Simulation summary

formula, space group, case, lab value, theory, remark, result
Cs2SrSn2Se2S2, #12, -, -, DFT (r2SCAN), -, volume 34.2 Å³ per atom
MgRuGe2O6, #12, -, -, DFT (PBEsol), without LO-TO splitting, highest zone-center phonon 708 cm⁻¹
Nb2O5, #12, +0.8% uniaxial strain along [100], unstrained Nb2O5 (C2/m): volume = 14.64 Å³/atom (diffraction), DFT (PBEsol), -, volume 17.8 Å³ per atom
β-Mg2Si, -, +1% biaxial strain in the (111) plane, "unstrained Mg2Si (fluorite, Fm-3m): smallest direct gap = 2.1 eV (Γ15 to Γ1 transition, from optical spectra)", hybrid DFT (HSE06), -, calculated smallest direct gap 2.434 eV
TiAlC, #129, -, -, PBEsol+DMFT, -, largest lasting moment of a d shell in the paramagnet 0.084 μB; largest instantaneous moment of a d shell 1.520 μB; mass enhancement of the quasiparticles 1.063
alpha-RbN3, -, -, -, PET-OMat-S+D3(BJ) (machine-learned potential), -, volume 18.7 Å³ per atom
Cu2TeF6, #162, -, -, DFT (PBEsol), -, lowest optical phonon at the zone centre (negative if imaginary) -126.7 cm⁻¹
YMnPb, #194, -, -, rev-vdW-DF2, doubtful: it includes the strain energy of another functional's geometry, formation energy -0.07 eV per atom